When MnFe2 (space group C2/m) (-0.75% biaxial strain in the (001) plane) is calculated with DFT (PBEsol) (remark: doubtful), the energy relative to the unstrained cell is 2.052 meV/atom.
We ran DFT (PBEsol) on Mg5Cd2O7 (space group C2/m) (biaxially strained by -2% in the (001) plane) and found that its lattice constant a is 9.633 Å, its lattice constant b is 4.307 Å, its lattice constant c is 7.004 Å, its density is 5.293 g/cm³, its mean distance to the nearest neighbour is 2.074 Å and its shortest distance from Mg to its first shell of neighbours is 2.020 Å.
When CaMg4Y (space group P-6m2) (-0.8% biaxial strain in the (0001) plane) is calculated with DFT (PBEsol), the density of states within about 0.4 eV of the Fermi level is 0.835 states/eV per atom, the energy relative to the unstrained cell is 0.888 meV/atom and the mean in-plane stress, positive in tension is -0.650 GPa.
When ordered KBr0.75Cl0.25 (space group Im-3m) is calculated with WC, the hole mass (harmonic mean over directions) is 1.026 m_e.
When Mg3Zn2O5 (space group Immm) is calculated with DFT (PBEsol), the lattice constant a is 3.002 Å, the lattice constant b is 4.234 Å, the lattice constant c is 14.96 Å, the density is 4.956 g/cm³ and the mean distance to the nearest neighbour is 2.103 Å.
When Ca3HgCu2O6 (space group P2/m) is calculated with SevenNet-0 (machine-learned potential) (remark: without LO-TO splitting), the highest zone-center phonon frequency is 797 cm-1.
We ran DFT (PBE) on TiRh (space group P4/mmm) (biaxially strained by +2.4% in the (001) plane) and found that its volume is 15.1 Å³/atom. In experiments on unstrained TiRh (P4/mmm), the volume is 14.60 Å³/atom (diffraction).
When Rb2PdC2 (space group P-3m1) (+1.5% (0001) biaxial strain, out-of-plane dimension fixed) is calculated with DFT (PBE), the theoretical band gap is 1.50 eV. When Rb2PdC2 (P-3m1) is measured, the optical gap is 2.77 eV (at the absorption edge's inflection point, at an unstated temperature, by diffuse reflectance, on a powder).